Ta2Nb3N5 (C2/m), at 12 GPa by PBEsol => N(E) within ~0.2 eV of EF 0.363 states/eV per atom
Ni2PdPtSi4 (Pm, monoclinic), (001) plane strained biaxially by +2.4% by r2SCAN => N(E) within ~0.2 eV of EF 0.228 states/eV per atom, elastic strain energy 12.65 meV per atom, average in-plane stress (tensile positive) 6.229 GPa
PtIr (R-3m, rhombohedral), (10-10) plane strained biaxially by +1.5% by r2SCAN => N(E) within ~0.2 eV of EF 1.330 states/eV per atom, ⟨vF⟩ 4.775 10⁵ m/s, elastic strain energy 10.23 meV per atom, average in-plane stress (tensile positive) 7.070 GPa
Ti2CSn MAX phase by PBEsol => N(E) within ~0.2 eV of EF 0.452 states/eV per atom
Sn2MnSr (I4/mmm, tetragonal) by LDA (remark: not the ground state) => N(E) within ~0.2 eV of EF 0.767 states/eV per atom, degree of spin polarisation around EF -12.44 %, maximum atom-resolved spin moment 2.643 μB
rutile WO2 (P42/mnm, tetragonal) by PBEsol (remark: doubtful) => N(E) within ~0.2 eV of EF 0.266 states/eV per atom
CsCl-type RuHf by PBE => N(E) within ~0.2 eV of EF 0.231 states/eV per atom, ⟨vF⟩ 6.955 10⁵ m/s, direction-averaged ωp 4.148 eV, direction-averaged ρλ 23.01 10⁻¹⁶ Ω m²
AgRuTaTi (F-43m, cubic), under 2 GPa pressure by optB86b-vdW => N(E) within ~0.2 eV of EF 0.882 states/eV per atom, ⟨vF⟩ 2.556 10⁵ m/s
Cr2SeTe (P3m1, trigonal) by PBE (remark: not the ground state) => N(E) within ~0.2 eV of EF 1.108 states/eV per atom, ⟨vF⟩ 2.796 10⁵ m/s, maximum atom-resolved spin moment 3.226 μB
Pd3TeSe5 (P3m1) by PBE+D3(BJ) => N(E) within ~0.2 eV of EF 0.433 states/eV per atom
HfTiCN (P4/mmm, tetragonal), (001) plane strained biaxially by +0.75% by PBE => N(E) within ~0.2 eV of EF 0.297 states/eV per atom, ⟨vF⟩ 6.623 10⁵ m/s, elastic strain energy 2.319 meV per atom, average in-plane stress (tensile positive) 4.635 GPa
Ti3Hf2CN4 (R3m, rhombohedral), +2.25% shear deformation between [0001] and [1-100] by PBE => N(E) within ~0.2 eV of EF 0.354 states/eV per atom, elastic strain energy 3.223 meV per atom, shear stress σs 4.344 GPa
ScBN2 (Pmm2, orthorhombic), using the GaBN2 cell parameters by LDA => N(E) within ~0.2 eV of EF 0.172 states/eV per atom
RuScGe2 (Fm-3m, cubic) by PBE => N(E) within ~0.2 eV of EF 0.576 states/eV per atom, ⟨vF⟩ 4.140 10⁵ m/s
TiVO4 (Cmmm) by PBE => N(E) within ~0.2 eV of EF 0.483 states/eV per atom, maximum atom-resolved spin moment 0.765 μB, energy per atom referenced to the C2/c structure 11.27 meV per atom
beta-Co by RPBE => N(E) within ~0.2 eV of EF 1.194 states/eV per atom, ⟨vF⟩ 3.686 10⁵ m/s, degree of spin polarisation around EF -73.95 %, maximum atom-resolved spin moment 1.775 μB; vs lab value: Co (cubic close-packed (fcc), nanocrystalline, Fm-3m): ordered moment 1.8 μB (film, 21.6 nm, for Co, 300 K, SQUID magnetometry)
FeF2 (P42/mnm, tetragonal) by PBEsol+U (remark: not the ground state) => N(E) within ~0.2 eV of EF 0.454 states/eV per atom, degree of spin polarisation around EF -100 %, maximum atom-resolved spin moment 3.829 μB; vs lab value: ordered moment 4 μB (for Fe, 23 K)
Sn2TaHfS8, isolated sheet, biaxially strained in plane by -0.75% by PBEsol => N(E) within ~0.2 eV of EF 0.135 states/eV per atom, elastic strain energy 1.291 meV per atom, mean in-plane 2D stress (positive = tensile) -0.686 N/m
GeGaSbTe4 (I-4m2, tetragonal) by LDA (remark: doubtful) => N(E) within ~0.2 eV of EF 0.376 states/eV per atom
Al4Ag (P-6m2, hexagonal), (11-20) plane strained biaxially by +1% by PBEsol => N(E) within ~0.2 eV of EF 0.367 states/eV per atom, elastic strain energy 0.334 meV per atom, average in-plane stress (tensile positive) 0.583 GPa
InScTe2Se (P2/m, monoclinic) by PBEsol => N(E) within ~0.2 eV of EF 0.484 states/eV per atom
Ti4AlC2Sn (P-6m2) by PBE+SOC => N(E) within ~0.2 eV of EF 0.352 states/eV per atom
Au by r2SCAN => N(E) within ~0.2 eV of EF 0.270 states/eV per atom, ⟨vF⟩ 14.26 10⁵ m/s, arithmetic mean of the Voigt and Reuss shear moduli 18.40 GPa, Young's modulus (Voigt–Reuss–Hill average) 53.09 GPa, second-order elastic constant C11 168.8 GPa, second-order elastic constant C12 147.1 GPa; vs lab value: shear modulus 28 GPa (hard), Young's modulus 80 GPa (fcc, 293 K), C11 186 GPa (fcc), C12 157 GPa (fcc, single crystal, 298 K)
Al2Cu3Ni3 (R-3m, rhombohedral), using the Ni3Cu3Sn2 cell parameters by LDA => N(E) within ~0.2 eV of EF 0.577 states/eV per atom
Hg3Li (P63/mmc, hexagonal), (0001) plane strained biaxially by +3.6% by PBEsol => N(E) within ~0.2 eV of EF 0.294 states/eV per atom, average in-plane stress (tensile positive) 1.398 GPa
Ni2CoFe2 (I4mm, tetragonal) by LDA => N(E) within ~0.2 eV of EF 1.184 states/eV per atom, degree of spin polarisation around EF -32.34 %, maximum atom-resolved spin moment 2.252 μB
NbSSe, sheet by r2SCAN => N(E) within ~0.2 eV of EF 0.917 states/eV per atom
Re3B (Cmcm) by r2SCAN => N(E) within ~0.2 eV of EF 0.547 states/eV per atom
NbCrSi (P-62m), on the lattice of NbCrGe by PW91 => N(E) within ~0.2 eV of EF 0.550 states/eV per atom
In3Sn2 (Fmmm), +2.4% biaxial strain in the (001) plane, other dimensions held by PBE => N(E) within ~0.2 eV of EF 0.527 states/eV per atom
Co3RuGeSi3 (R3, rhombohedral), +1.6% [11-20] uniaxial strain by PBE => N(E) within ~0.2 eV of EF 0.582 states/eV per atom, degree of spin polarisation around EF -54.86 %, maximum atom-resolved spin moment 0.311 μB, elastic strain energy 2.229 meV per atom, uniaxial stress σ (positive in tension) 3.606 GPa
WVCN (R3m, rhombohedral), -1% [0001] uniaxial strain by PBEsol => N(E) within ~0.2 eV of EF 0.458 states/eV per atom, ⟨vF⟩ 4.506 10⁵ m/s, elastic strain energy 1.151 meV per atom, uniaxial stress σ (positive in tension) -3.581 GPa